Simulation summary

## monoclinic As<sub>4</sub>Ni<sub>3</sub>PdTiZr<sub>2</sub> in Pm, #6
r²SCAN results
atomic volume: 16.1 Å3/atom

## orthorhombic AuMgZn<sub>2</sub> in Pmmn, #59
r²SCAN results
atomic volume: 15.8 Å3/atom

## tetragonal GaNiRhV in I-4m2, #119
r²SCAN results
atomic volume: 12.8 Å3/atom

## hexagonal B<sub>8</sub>Ru<sub>6</sub>Ta<sub>7</sub> in P6/m, #175
r²SCAN results
atomic volume: 11.6 Å3/atom

## monoclinic Cl<sub>6</sub>Cu<sub>2</sub>Ga in C2/m, #12
r2SCAN+U+rVV10 results
atomic volume: 24.0 Å3/atom

## monoclinic PSe<sub>4</sub>SrTl in P2<sub>1</sub>/m, #11
r2SCAN+rVV10 results
atomic volume: 28.4 Å3/atom

## monoclinic Mo2 O9 Pr1 Sb1 in #15
r²SCAN results
atomic volume: 16.8 Å3/atom

## orthorhombic In<sub>3</sub>Mg<sub>4</sub> in Immm, #71
r²SCAN results
atomic volume: 22.6 Å3/atom

## K2AgPbF8 in P-1
r²SCAN results
atomic volume: 17.7 Å3/atom

## PaPu2O8 in P1
r²SCAN results
atomic volume: 16.1 Å3/atom

## monoclinic BaRhSb in P2<sub>1</sub>/c, #14
r2SCAN+rVV10 results
atomic volume: 28.0 Å3/atom

## La3In4Al2 in C2/m
r²SCAN results
atomic volume: 27.0 Å3/atom

## LaRhPt in P-6m2
r²SCAN results
atomic volume: 22.3 Å3/atom

## orthorhombic Na<sub>2</sub>S<sub>4</sub>SiSn in Pmn2<sub>1</sub>, #31
r2SCAN+rVV10 results
atomic volume: 24.0 Å3/atom

## monoclinic MgMn<sub>4</sub>O<sub>8</sub> in Pm, #6
r2SCAN+U results
atomic volume: 10.5 Å3/atom

## monoclinic Rh<sub>3</sub>S<sub>8</sub> in P2<sub>1</sub>/c, #14
r²SCAN results
atomic volume: 16.7 Å3/atom

## orthorhombic AgCu<sub>2</sub>In<sub>2</sub>MgY<sub>3</sub> in Amm2, #38
r²SCAN results
atomic volume: 21.9 Å3/atom

## Fr2Zn3S4 in Ibam
r2SCAN+rVV10 results
atomic volume: 25.9 Å3/atom

## monoclinic Gd<sub>4</sub>Li<sub>4</sub>Rb<sub>2</sub>S<sub>9</sub> in C2/m, #12
r²SCAN results
atomic volume: 23.4 Å3/atom

## SrCuRuO5 in C2/c
r2SCAN+U results
atomic volume: 12.6 Å3/atom

## triclinic F<sub>6</sub>O<sub>2</sub>V<sub>3</sub> in P-1, #2
r2SCAN+U results
atomic volume: 11.9 Å3/atom

## Ca2Cu4ZnGa3 in P-4m2
r²SCAN results
atomic volume: 17.4 Å3/atom

## ZrCuAl in Imma
r²SCAN results
atomic volume: 16.2 Å3/atom

## triclinic C<sub>8</sub>H<sub>20</sub>N<sub>14</sub>Ni in P-1, #2
r2SCAN+rVV10 results
atomic volume: 8.0 Å3/atom
observed: volume = 8.55 Å³/atom (293 K, diffraction)

## Y2RuIrIn in Imm2
r²SCAN results
atomic volume: 21.5 Å3/atom

## orthorhombic CrNi<sub>5</sub> in Cmmm, #65
r²SCAN results
atomic volume: 10.8 Å3/atom

## trigonal Li<sub>3</sub>NdSb<sub>2</sub> in P-3m1, #164
r²SCAN results
atomic volume: 22.4 Å3/atom

## orthorhombic CS<sub>2</sub>Sc<sub>3</sub> in Immm, #71
r²SCAN results
atomic volume: 16.1 Å3/atom

## Ca2MgAg2 in P4/mbm
r²SCAN results
atomic volume: 25.8 Å3/atom

## orthorhombic ScY<sub>5</sub>Zn<sub>4</sub> in Pmmm, #47
r²SCAN results
atomic volume: 24.1 Å3/atom

## orthorhombic AgSn<sub>3</sub>Sr<sub>4</sub> in Pmm2, #25
r²SCAN results
atomic volume: 34.6 Å3/atom

## hexagonal AgIn<sub>3</sub>Zr<sub>5</sub> in P6<sub>3</sub>/mcm, #193
r²SCAN results
atomic volume: 21.9 Å3/atom